Simulation summary

cubic ClCsO$_4$, (111) in-plane biaxial strain of +1.2%; SevenNet-l3i5 (machine-learned potential) (remark: without LO-TO splitting); maximum zone-center phonon frequency (no LO-TO splitting): 1005 1/cm
Ga$_3$InN$_3$Sb [Pmm2], +1.6% [100] uniaxial strain; PBE; average volume per atom: 16.2 A^3/atom
CoFeNiPt [Pmmm], external pressure of 6 GPa; WC; magnetic moment per atom: 1.37 μB per atom; vs experiment: Fe0.25Co0.25Ni0.25Pt0.25 (alloy, Fm-3m) at ambient pressure: saturation moment per atom = 1.464 μB (magnetization isotherm at 50 K)
CdPbS$_2$ [P3m1]; WC; formation enthalpy: -0.51 eV/atom
Mg$_2$O$_6$SiTi [R3], +3% axial strain along [0001] at fixed cross-section; PBE0 (remark: doubtful: it includes the strain energy of another functional's geometry); elastic strain energy: 16.77 meV atom⁻¹
NdLaTe6, sheet; PBEsol (remark: doubtful); work function: 4.98 eV
BaSrTi2O6 [P4/mmm], -1.2% uniaxial strain along [100]; RPBE (remark: doubtful); hole conductivity effective mass (directional harmonic mean): 1.202 mₑ
AlN$_5$Y$_4$ [R$\bar{3}$m]; MACE-MPA-0 (machine-learned potential); elastic stiffness constant C$_{44}$: 95.85 GPa; ν$_{VRH}$: 0.280; speed of sound (longitudinal, polycrystalline): 7.105 km/s; polycrystalline transverse sound velocity: 3.926 km/s; Debye temperature Θ$_D$ from the average sound velocity: 547.0 K
Sb$_2$SeTe$_2$, 2D form, in-plane strain: +1%, biaxial; HSE06@PBE (remark: doubtful: the step to a band edge, which was taken from another method's bands, may not hold here); IP: 5.84 eV
GaS, 2D form; PBEsol; electron band mass: 0.21 mₑ
LaLiO$_4$V [P4/nmm], in the ferromagnetic phase; r²SCAN+rVV10 (remark: doubtful: it relaxed to a cell whose proportions differ from the given one's by over 8%); electronic density of states near the Fermi level (within about 0.4 eV): 0.184 states/eV per atom; near-E$_F$ spin polarization: 99.36 %; largest on-site spin moment: 0.709 μ_B
PtNiAl3 [P3m1], -1.5% biaxial strain in the (11-20) plane, other dimensions held; PBEsol; average nearest-neighbor distance: 2.432 Å; shortest Pt–X distance (X in the first shell): 2.461 Å; distance from Pt to its farthest first-shell neighbor: 2.812 Å
Cd$_2$Cl$_3$I$_5$Mg$_2$, 2D form, in-plane strain: +4%, biaxial; PBE; electron affinity: 3.97 eV
ordered Ga$_{0.75}$Al$_{0.25}$P [Pmm2], sheared by +3.38% between the [100] and [010] axes; PBE0@PBE; theoretical VBM–CBM gap: 2.70 eV
BGe$_2$Ta [R3m]; PBEsol; electronic density of states near the Fermi level (within about 0.2 eV): 0.298 states/eV per atom; average v$_F$: 7.410 10⁵ m/s
ordered Hf$_{0.25}$Zr$_{0.75}$O$_2$ [Pmm2], -1% [010] uniaxial strain; PBEsol; lattice parameter a: 3.600 Å; b: 7.083 Å; c-axis lattice parameter: 5.170 Å; ρ: 7.308 g/cm3; average nearest-neighbor distance: 2.066 Å; shortest Hf–X distance (X in the first shell): 2.054 Å